Within PBE, a sheet of GeSSe is found to have a mean in-plane Young's modulus of the sheet of 72.27 N/m.
Within MACE-MPA-0 (machine-learned potential), Fe₉Co₇ in Pm3̄m (-2.4% strain along the [110] axis, no transverse cell relaxation) is found to have an energy relative to the unstrained cell of 8.284 meV/atom and a uniaxial stress, positive in tension of -9.607 GPa.
silica (SiO₂) in P6₂22 was studied in PBE+D3, where its energy relative to the P3221 structure equals 16.04 meV/atom.
Within r²SCAN+D3(BJ), WSe3 in P4/ncc (-0.5% biaxial strain in the (001) plane) is found to have a hole mass (harmonic mean over directions) of 1.345 m_e, an energy relative to the unstrained cell of 0.699 meV/atom and a mean in-plane stress, positive in tension of -0.756 GPa.
Within PBEsol, half-Heusler HfCoBi in F-43m is found to have an electron effective mass of 1.44 electron masses.
HfPtSi in F4̄3m (at a pressure of 16 GPa) was studied in GW (G0W0 from PBE), where its calculated band gap equals 1.8 eV.
Ti4GeSi7 in C2 (-3% uniaxial strain along [001]) was studied in PBEsol, where its density of states within about 0.4 eV of the Fermi level equals 0.326 states/eV per atom, its energy relative to the unstrained cell equals 16.89 meV/atom and its uniaxial stress, positive in tension equals -12.98 GPa.
LaYSc2O6 in P-3m1 was studied in PBE, where its formation energy equals -3.5 eV per atom.
Within HSEsol, cubic perovskite barium zirconate (strained +1.5% in shear between [001] and [110]) is found to have a calculated band gap of 4.5 eV. In experiments on unstrained BaZrO3 (Pm-3m), the band gap is 4.93 eV (powder, diffuse reflectance).
Within GW (G0W0 from PBE), diamond cubic Si in Fd-3m is found to have a calculated smallest direct gap of 3.171 eV. In the lab, it shows a smallest direct gap of 3.5 eV (approximate value).
AlSn in C2/m was studied in PBE, where its shortest distance from Sn to another atom equals 2.880 Å.
Within revTPSS, Ca₂SnSb in Amm2 ((010) in-plane biaxial strain of +2.4%) is found to have a density of states within about 0.2 eV of the Fermi level of 0.596 states/eV per atom and a mean Fermi velocity of 4.945 10⁵ m/s.
PtCo₃SiS₂ in R3̄m was studied in LDA, where its density of states within about 0.2 eV of the Fermi level equals 1.151 states/eV per atom, its spin polarisation near the Fermi level equals 0.25 % and its largest spin moment on one atom equals 0.357 μB.
rutile SnO2 in P42/mnm (+3% uniaxial strain along [001], other dimensions held) was studied in rigid-ion Morse (force field), where its energy relative to the unstrained cell equals 13.39 meV/atom and its uniaxial stress, positive in tension equals 11.60 GPa.
ordered Li₂Si₀.₅Ge₀.₅O₃ in Cm (+2.4% strain along the [001] axis, no transverse cell relaxation) was studied in HSE06@PBE, where its calculated band gap equals 6.0 eV.
Li2Mn3VO8 in R-3m was studied in r2SCAN, where its density of states within about 0.4 eV of the Fermi level equals 0.393 states/eV per atom, its spin polarisation near the Fermi level equals 53.80 % and its largest spin moment on one atom equals 3.169 μB.